Simulation summary

Crystal, Space group, System, Method, Remark, Result, measured
AuSbOS, P2₁, -, GW (G₀W₀@r2SCAN), -, calculated maximum bandgap in the neighbourhood of the Fermi energy 2.195 eV; calculated HOMO-LUMO energy gap ΔE_HL 2.195 eV, -
MoHfN₂, Pnma, -, r2SCAN+SOC, doubtful: it includes the strain energy of another functional's geometry, E_form -1.26 eV per atom, -
Ga₂Ca₃P₄, C2/c, -, r2SCAN+D3(BJ), -, hole conductivity effective mass (directional harmonic mean) 0.321 m0, -
In₄CuPd, I422, "(1 0 0) face, 9.9 Å thin film", r2SCAN+SOC, doubtful, electronic density of states near the Fermi level (within about 0.2 eV) 0.401 states/eV per atom, -
monoclinic NbYO₄, -, "K_Y defect, on 1 of 4 sublattice sites", HSE06, doubtful: it includes the strain energy of another functional's geometry, substitution energy 11.17 eV, -
Nb₃ZrCN₃, P3m1, "neutral C_N defect (site 1 of 3), 32-atom cell, chemical potentials of the pure elements", r2SCAN, -, defect formation energy 1.37 eV, -
Al₃LaGe₂, P6₃/mmc, "Cd_Al defect (7-fold site), on 1 of 18 sublattice sites", PBEsol, -, electronic density of states near the Fermi level (within about 0.4 eV) 0.465 states/eV per atom, -
PdPtSi₂, P2₁/m, -, PET-MAD-S 1.6 (machine-learned potential), -, bulk elastic modulus 157 GPa, -
Sc₃Sb₂S, P3̄m1, "(112̄0) face, 3.9 Å thin film", r2SCAN, -, mean NN distance 2.635 angstrom; geometric slab thickness excluding atomic radii 2.807 angstrom; minimum atomic pair distance r_min 2.471 angstrom, -
MgTiO3, P-1, "(001) surface, 10.1 Å film", r2SCAN+D3(BJ), -, surface energy 0.85 J m-2, -
Zn₂CdSTe₂, I4̄m2, "(1 0 0) face, 4.2 Å thin film", r2SCAN, -, E_vac − E_CBM 3.32 eV, -
SrPd2Al, R-3m, "Ca substituting for Sr, 1 in 8", HISS, -, electronic density of states near the Fermi level (within about 0.4 eV) 0.362 states/eV per atom, -
AlFe₂B₂, Cmmm, -, PBEsol, -, a-axis length 2.900 angstrom; lattice parameter b 11.00 angstrom; cell parameter along the c axis 2.816 angstrom; volumetric mass density 5.925 g/cm3; mean NN distance 2.001 angstrom; mean interatomic distance between iron and its 6 nearest neighbouring atoms 2.134 angstrom, "a = 2.925, b = 11.033, c = 2.868 Å (neutron powder diffraction, on the paper's own axes)"
AgSeF₅, Cc, "O_F defect (site 5 of 5), on 1 of 20 sublattice sites", HSE06, doubtful, net spin magnetisation per cell 0.000 Bohr magnetons; largest atomic spin magnetic moment 0.001 Bohr magnetons, -
zinc-blende SnC, F-43m, "neutral Sn vacancy, 32-atom cell", PBEsol, -, calculated HOMO-LUMO energy gap ΔE_HL 0.000 eV, -
AlAg₂, Cm, -, HISS, -, electronic density of states near the Fermi level (within about 0.4 eV) 0.225 states/eV per atom, -
HfPtPd2, Cmcm, "(001) surface, 6.9 Å film", HSE06, -, electronic density of states near the Fermi level (within about 0.2 eV) 0.309 states/eV per atom, -
Cd₆MgSe₃Te₄, R3m, "neutral V_Te defect (site 1 of 4), 42-atom cell, chemical potentials of the pure elements", r2SCAN, -, defect formation energy 2.79 eV, -
Zn₂SrP₂, I4/mmm, -, r2SCAN+D4, -, hole conductivity effective mass (directional harmonic mean) 0.328 m0, -
CuSr, R3̄m, "(112̄0) face, 4.3 Å thin film", optB88-vdW, doubtful: it includes the strain energy of another functional's geometry, surface energy 0.68 J m-2, -
InAgSe₂, R3̄m, -, HSE06, -, electronic density of states near the Fermi level (within about 0.4 eV) 0.243 states/eV per atom, -
NiCs₂Br₅, I4mm, "(1 0 0) face, 7.5 Å thin film", r2SCAN, -, mean NN distance 2.707 angstrom; geometric slab thickness excluding atomic radii 6.944 angstrom; minimum atomic pair distance r_min 2.362 angstrom, -
Al₄CuAgNi, Pm, -, EAM (force field), doubtful: it relaxed to a cell whose proportions differ from the given one's by over 8%, Voigt–Reuss–Hill shear modulus 37.65 GPa; Hill-averaged Young's modulus 101.5 GPa; maximum zone-centre vibrational frequency of the computational cell 320.0 cm-1; Ag₂CuAl₄–Ni₂CuAl₄ mixing energy (R3m endmembers as reference) 11.68 meV per atom; ν_VRH 0.347; longitudinal wave speed c_L in a polycrystal 5.548 km s⁻¹, -
Sn₃TiS₇Te, P3m1, "Se_S defect (site 2 of 7), on 1 of 21 sublattice sites", HSE06+D3(BJ), -, substitution energy 0.32 eV, -
Ge₁₁Si, C2, "In_Si defect, on 1 of 4 sublattice sites", r2SCAN, -, calculated maximum bandgap in the neighbourhood of the Fermi energy 0.330 eV; calculated HOMO-LUMO energy gap ΔE_HL 0.000 eV, -
Sc5PBi3As, Imm2, -, PBEsol, -, V/N 23.2 Å^3/atom, -
Cs2NiPo2, Immm, "(010) surface, 12.6 Å film", HSE12, doubtful: it includes the strain energy of another functional's geometry, surface energy 0.33 J m-2, -
SiO₂, P2₁2₁2₁, -, HSEsol, -, calculated maximum bandgap in the neighbourhood of the Fermi energy 7.442 eV; calculated HOMO-LUMO energy gap ΔE_HL 7.442 eV, "SiO2 (quartz, P3121): band gap = 9.0 eV (approximate)"
Al₃Ni₂PtCo₆, P1̄, "Pd_Ni defect, on 1 of 4 sublattice sites", HSE06, -, electronic density of states near the Fermi level (within about 0.4 eV) 0.238 states/eV per atom; DOS spin polarization near E_F 2.73 %; net spin magnetisation per cell 22.67 Bohr magnetons; largest atomic spin magnetic moment 2.016 Bohr magnetons, -
Sc₃SbSe₂, C2/c, -, HSE06, -, calculated electronic band gap 0.00 eV, -
Al₃FeZr₃Si₂, P31m, "neutral Fe_Zr defect, 27-atom cell, chemical potentials of the pure elements", HSE06, doubtful: it includes the strain energy of another functional's geometry, defect formation energy 1.16 eV, -
HfZrTaTeSe5, Cm, -, r2SCAN+rVV10, -, E_form -1.22 eV per atom, -